Computed values

crystal, symmetry, system, measured, functional, remark, result
NbWSSe3, "P3m1, #156", -, -, DFT (LDA), -, N(E) within ~0.2 eV of EF 0.489 states/eV per atom
hafnium titanium vanadium oxide (HfTi2VO8), "Cm, #8", -, -, PET-OMat-S+D3(BJ) (machine-learned potential), -, lowest zone-center optical phonon frequency (negative if imaginary) 77.49 cm-1
MgTiO3 (magnesium metatitanate), "C2/m, #12", under biaxial strain of +4.5% in the (001) plane, -, DFT-PBEsol, -, E_strain 29.21 meV/atom; half-trace of the in-plane stress tensor (compression negative) 7.754 GPa
NbMo intermetallic, "R-3m, #166", -, -, DFT (r2SCAN), -, E_form 0.27 eV per atom
Pd3Sn intermetallic, "Pm-3m, #221", constrained to the Ti3Sn lattice, -, PET-OMat-S (machine-learned potential), -, shear modulus (VRH average) 39.14 GPa; E_VRH 101.9 GPa; elastic constant C11 129.4 GPa; elastic constant C12 64.08 GPa; elastic constant C44 44.15 GPa; isotropic Poisson ratio (VRH) 0.302
cadmium indium aluminum oxide (CdInAlO4), "R3m, #160", [11-20] axis strained uniaxially by +1%, -, PBEsol+D3, -, theoretical min. direct gap 1.053 eV
Sn2GeSiO8, Pm, -0.75% biaxial strain in the (001) plane, -, rigid-ion Morse (force field), -, E_strain 1.399 meV/atom; half-trace of the in-plane stress tensor (compression negative) -2.884 GPa
magnesium cadmium telluride (MgCdTe2), "R3m, #160", -, -, DFT-PBE, without LO-TO splitting, highest-frequency Γ mode without LO–TO splitting 240 cm-1
Ni8Ge3Si, "Pmm2, #25", [010] axis strained uniaxially by -1.5%, -, DFT (r2SCAN), -, theoretical band gap 0.00 eV
scandium gallium aluminum nitride (Sc3Ga2AlN6), "Cm, #8", -, -, DFT-PBEsol, -, E_form -1.27 eV per atom
yttrium indium nitride (Y2InN3), "Immm, #71", -, -, DFT-PBE, -, ΘD (elastic) 509.5 K
ruthenium iridium silicide (RuIrSi2), "P21, #4", -, -, DFT-PBEsol, -, E_form -0.64 eV per atom
silver copper tantalum oxide (AgCuTa2O6), "R32, #155", [0001] axis strained uniaxially by +0.5%, -, DFT-PBEsol, -, mean transverse strain ε_trans -0.169 %
gamma-cuprous iodide, "F-43m, #216", -, volume = 29.08 Å³/atom (diffraction), GFN1-xTB (tight binding), -, atomic volume 29.7 Å^3/atom
hafnium zirconium sulfide (HfZrS4), "P-3m1, #164", -, -, LDA (VWN), -, theoretical min. direct gap 1.299 eV
Cd6S2Se3Te, "P3m1, #156", -, -, DFT (r2SCAN), -, hole conductivity effective mass (directional harmonic mean) 0.305 mₑ
indium aluminum oxide (InAlO3), "R3, #146", -, -, DFT (LDA), -, theoretical min. direct gap 2.572 eV
NiWMo2, Cmm2, -, -, DFT-PBEsol, -, atomic volume 14.2 Å^3/atom
defect chalcopyrite HgGa2Se4, I-4, -0.75% uniaxial strain along [001], -, DFT (LDA), -, me* 0.10 mₑ
W3MoO12, I4mm, -, -, DFT (LDA), without LO-TO splitting, highest-frequency Γ mode without LO–TO splitting 1058 cm-1
MgPbSSe, "R3m, #160", -, -, PET-OMAD-S (machine-learned potential), -, lowest zone-center optical phonon frequency (negative if imaginary) 71.88 cm-1
PdNiSi2, Pmn21, -, -, PET-OMat-S (machine-learned potential), -, E_form -0.45 eV per atom
SnO2 (stannic oxide), "I-42d, #122", -, "SnO2 (cassiterite, P42/mnm): static permittivity = 14 (natural mineral grains)", r²SCAN+D3(BJ)-ATM, -, static dielectric constant κ 5.4
BaTiO3, Amm2, -, highest zone-centre phonon = 532 cm⁻¹ (Raman scattering), DFT-PBEsol, without LO-TO splitting, highest-frequency Γ mode without LO–TO splitting 520 cm-1
tetragonal lead titanium oxide, -, -, -, DFT-PBE, -, theoretical min. direct gap 2.558 eV
6H-SiC, P63mc, -1.6% biaxial strain in the (0001) plane, "unstrained SiC (6-layer polytype, P63mc): volume = 10.36 Å³/atom (diffraction)", PET-OMAD-S (machine-learned potential), -, atomic volume 10.1 Å^3/atom
In3P2As, "Pmm2, #25", under biaxial strain of -1% in the (001) plane, -, GFN1-xTB (tight binding), -, E_strain 1.148 meV/atom; half-trace of the in-plane stress tensor (compression negative) -0.679 GPa
Ru4SbP, P4mm, -, -, PET-OMat-S (machine-learned potential), -, elastic constant C44 31.32 GPa; isotropic Poisson ratio (VRH) 0.361; longitudinal sound speed in the polycrystalline material 5.209 km/s; transverse elastic wave velocity in the polycrystal 2.431 km/s; ΘD (elastic) 326.7 K
LuYOsAu, F-43m, -, -, DFT-PBEsol, -, lowest zone-center optical phonon frequency (negative if imaginary) 84.92 cm-1
zinc gallium oxide (Zn4Ga2O7), "P63/mmc, #194", [11-20] axis strained uniaxially by -0.75%, -, MACE-MPA-0 (machine-learned potential), -, E_strain 0.229 meV/atom; uniaxial stress σ (positive in tension) -0.852 GPa
tantalum molybdenum selenide (TaMoSe4), "P-6m2, #187", -, -, DFT-PBEsol, -, N(E) within ~0.2 eV of EF 0.438 states/eV per atom
2H-barium manganese trioxide, "P63/mmc, #194", spin-paired calculation, -, LAK, doubtful: it includes the strain energy of another functional's geometry, ΔE vs. FM start 1964 meV per Mn atom